Formula & Space group & Case & Method & Remark & Result & expt. \\
\hline
Hf1 S4 Sn1 & No. 164 & - & PBE+D3(BJ) & - & density 5.321 g/cm³; mean distance to the nearest neighbour 2.561 Å; lattice constant a 3.636 Å; lattice constant c 11.59 Å; mean distance from the S site to its 3 nearest neighbours 2.561 Å & - \\
Ge3 Ru4 Si1 & No. 146 & - & SevenNet-l3i5 (machine-learned potential) & without LO-TO splitting & top optical phonon 397 cm-1 & - \\
Cd1 Cl6 Pt1 & No. 148 & - & GGA-PBE & - & energy of formation -0.8 eV/atom & - \\
Ge1 Sb2 Sn1 Te5 & No. 160 & - & rev-vdW-DF2 & - & volume 32 Å³/atom & - \\
Ba1 Mn2 O8 P2 & No. 147 & - & PBE+U & - & volume 17 Å³/atom & - \\
Mg1 O2 Sn1 & - & two-dimensional structure & PW91 & doubtful & electron affinity 1.3 eV & - \\
CuAu-ordered GaAlN2 & P-4m2 & -3% uniaxial strain along [001] & GGA-PBEsol & without LO-TO splitting & top optical phonon 689 cm-1 & - \\
Co1 In2 & No. 15 & - & RPBE & - & volume 19 Å³/atom & Co1 In2 (Fddd): volume = 18.46 Å³/atom (diffraction) \\
Co2 Fe1 Mn1 Ni4 & No. 25 & - & MEAM (force field) & - & shear modulus (Hill average) 78.89 GPa; Young's modulus (Hill average) 208.3 GPa & - \\
baddeleyite-type titanium(IV) oxide & No. 14 & (100) biaxial strain, ε∥ = +3%, ε⊥ = 0 & GGA-PBEsol & - & calculated band gap 2.3 eV & unstrained TiO2 (phase not stated): band gap = 3.03 eV (300 K) \\
Hf1 O6 Sn1 Sr1 Zr1 & No. 160 & -1.5% biaxial strain parallel to (0001) & r2SCAN0 & - & calculated smallest direct gap 5.722 eV & - \\
Ba2 O6 Pb1 Zr1 & No. 123 & - & LAK & doubtful & hole mass (harmonic mean over directions) 1.196 m_e & - \\
Ag4 Al5 Cu1 & No. 187 & - & GGA-PBE & - & density of states within about 0.2 eV of the Fermi level 0.261 states/eV per atom & - \\
Ce1 Ni1 Sn1 & No. 194 & 1 GPa & r²SCAN & - & volume 22 Å³/atom & Ce1 Ni1 Sn1 (Pnma) at ambient pressure: volume = 21.77 Å³/atom (diffraction) \\
As2 Cr1 Fe1 & No. 26 & - & GGA-PBEsol & - & net moment 0.5 μB/atom & - \\
C1 Mo2 N1 Ti4 & No. 164 & 8 GPa & DFT-LDA & - & density of states within about 0.2 eV of the Fermi level 0.876 states/eV per atom & - \\